Simulation summary

## WN (tungsten mononitride) in P63mc, ε_biax = +1.6% in the (0001) plane
r2SCAN results
lattice constant a: 5.820 Å
lattice constant c: 5.687 Å
density: 15.76 g/cm³
mean distance to the nearest neighbour: 2.177 Å
shortest distance from N to its first shell of neighbours: 2.158 Å
longest distance from N to its first shell of neighbours: 2.243 Å
measured: unstrained WN (phase not stated): density = 15940 kg/m³

## CoGaNi6 in P4/mmm
r2SCAN results
lattice constant a: 3.507 Å
lattice constant c: 7.062 Å
density: 9.192 g/cm³
mean distance to the nearest neighbour: 2.467 Å

## InB3N2P2 in Pmm2, -3% biaxial strain in the (010) plane
r2SCAN+rVV10 results
lattice constant a: 2.972 Å
lattice constant b: 6.716 Å
lattice constant c: 5.343 Å
density: 3.693 g/cm³
mean distance to the nearest neighbour: 1.667 Å
shortest distance from N to its first shell of neighbours: 1.380 Å

## Ag4In4S3Se5 in P1, ε_biax = +1% in the (001) plane
HSE06 results
lattice constant a: 6.999 Å
lattice constant b: 7.353 Å
lattice constant c: 8.450 Å
density: 5.277 g/cm³
mean distance to the nearest neighbour: 2.543 Å
shortest distance from S to its first shell of neighbours: 2.479 Å

## Cl6KNaPu in Cm, ε_biax = +1% in the (001) plane
PBEsol results
lattice constant a: 12.39 Å
lattice constant b: 7.294 Å
lattice constant c: 7.024 Å
density: 3.281 g/cm³
mean distance to the nearest neighbour: 2.647 Å
shortest distance from K to its first shell of neighbours: 3.005 Å

## MoTe6V2 in C2/m
r2SCAN+rVV10 results
lattice constant a: 17.27 Å
lattice constant b: 3.558 Å
lattice constant c: 8.025 Å
density: 7.022 g/cm³
mean distance to the nearest neighbour: 2.626 Å
β of the conventional cell: 112.5 °

## Sc2Al in P63/mmc
r2SCAN results
lattice constant a: 4.891 Å
lattice constant c: 6.168 Å
density: 3.038 g/cm³
mean distance to the nearest neighbour: 2.911 Å
shortest distance from Al to its first shell of neighbours: 2.824 Å
longest distance from Al to its first shell of neighbours: 3.218 Å
measured: a = 4.888, c = 6.166 Å (Ni2In type, powder, X-ray diffraction)

## CdI2 (cadmium diiodide), 2D sheet
r2SCAN results
lattice constant a: 4.287 Å
mean distance to the nearest neighbour: 3.013 Å
height between the outermost atoms: 3.438 Å

## CdHg3MgSe5 in Imm2, at 3 GPa
r2SCAN results
lattice constant a: 4.284 Å
lattice constant b: 4.284 Å
lattice constant c: 29.75 Å
density: 6.892 g/cm³
mean distance to the nearest neighbour: 2.595 Å
shortest distance from Cd to its first shell of neighbours: 2.612 Å

## HgMgSe3TeZn2 in Cm, ε_biax = -3% in the (001) plane
HSE06 results
lattice constant a: 8.146 Å
lattice constant b: 8.200 Å
lattice constant c: 7.471 Å
density: 5.717 g/cm³
mean distance to the nearest neighbour: 2.522 Å
shortest distance from Mg to its first shell of neighbours: 2.553 Å

## F5In2Pd in P4/mmm, ε_biax = +2% in the (001) plane
r2SCAN results
lattice constant a: 6.057 Å
lattice constant c: 4.213 Å
density: 4.630 g/cm³
mean distance to the nearest neighbour: 2.244 Å
shortest distance from F to its first shell of neighbours: 1.966 Å
longest distance from F to its first shell of neighbours: 2.107 Å

## C2N2Se2Sn in P-1, under an applied pressure of 2 GPa
r2SCAN+rVV10 results
lattice constant a: 4.726 Å
lattice constant b: 5.757 Å
lattice constant c: 10.09 Å
density: 4.080 g/cm³
mean distance to the nearest neighbour: 1.493 Å
shortest distance from Sn to its first shell of neighbours: 2.206 Å

## Ca2CoNi3 in C2/m, +2.4% [010] uniaxial strain
PBEsol results
lattice constant a: 8.500 Å
lattice constant b: 5.156 Å
lattice constant c: 4.921 Å
density: 5.881 g/cm³
mean distance to the nearest neighbour: 2.605 Å
shortest distance from Co to its first shell of neighbours: 2.460 Å

## Br6CdK2Sn in R3
r2SCAN results
lattice constant a: 7.845 Å
lattice constant c: 19.44 Å
density: 3.793 g/cm³
mean distance to the nearest neighbour: 2.903 Å

## C18H10Cl2N2O4 in P21/c, at 4 GPa
r2SCAN+D3(BJ) results
lattice constant a: 11.89 Å
lattice constant b: 3.385 Å
lattice constant c: 17.09 Å
density: 2.075 g/cm³
mean distance to the nearest neighbour: 1.199 Å
change in volume: -13.66 %

## CrMoN4V2 in P-3m1, ε_biax = +2% in the (0001) plane
r2SCAN results
lattice constant a: 2.810 Å
lattice constant c: 10.60 Å
density: 7.002 g/cm³
mean distance to the nearest neighbour: 2.081 Å
shortest distance from V to its first shell of neighbours: 2.068 Å
longest distance from V to its first shell of neighbours: 2.070 Å

## Ba2O3Sr in Immm, Imm2 ordering
HSE06 results
lattice constant a: 3.812 Å
lattice constant b: 5.411 Å
lattice constant c: 11.53 Å
density: 5.728 g/cm³
mean distance to the nearest neighbour: 2.654 Å

## trirutile LiNbO6W
HSE06 results
lattice constant a: 4.677 Å
lattice constant c: 9.291 Å
density: 6.204 g/cm³
mean distance to the nearest neighbour: 1.881 Å
measured: a = 4.682, c = 9.275 Å (diffraction)

## Ag2AsCs4P in Amm2, ε_biax = +1.6% in the (100) plane
HSE06 results
lattice constant a: 6.404 Å
lattice constant b: 11.29 Å
lattice constant c: 8.267 Å
density: 4.743 g/cm³
mean distance to the nearest neighbour: 3.137 Å
shortest distance from Cs to its first shell of neighbours: 3.786 Å

## HfPd4Pt2Zr in P4/mmm, ε_biax = -0.8% in the (110) plane
r2SCAN results
lattice constant a: 5.626 Å
lattice constant c: 4.005 Å
density: 14.22 g/cm³
mean distance to the nearest neighbour: 2.806 Å
shortest distance from Pt to its first shell of neighbours: 2.811 Å
longest distance from Pt to its first shell of neighbours: 2.834 Å

## Al6PAs5 in R3
HSE06 results
lattice constant a: 6.894 Å
lattice constant c: 19.63 Å
density: 3.500 g/cm³
mean distance to the nearest neighbour: 2.422 Å

## B19 IrW, +2.4% [001] uniaxial strain
r2SCAN results
lattice constant a: 4.420 Å
lattice constant b: 2.758 Å
lattice constant c: 4.942 Å
density: 20.73 g/cm³
mean distance to the nearest neighbour: 2.712 Å
shortest distance from Ir to its first shell of neighbours: 2.712 Å
measured: IrW (Pmma): a = 4.452, b = 2.76, c = 4.811 Å (diffraction, on the paper's own axes)

## AgIn4Ni7 in Imm2, under an applied pressure of 10 GPa
r2SCAN results
lattice constant a: 4.253 Å
lattice constant b: 10.33 Å
lattice constant c: 7.380 Å
density: 10.02 g/cm³
mean distance to the nearest neighbour: 2.466 Å
shortest distance from Ni to its first shell of neighbours: 2.370 Å

## C8H32N4O16P4 in I-4, at 1 GPa
r2SCAN+D3(BJ) results
remark: doubtful: two programs disagree under rVV10
lattice constant a: 10.30 Å
measured: C8H32N4O16P4 (I-4) at ambient pressure: a = 10.746, c = 10.071 Å (diffraction structure refinement)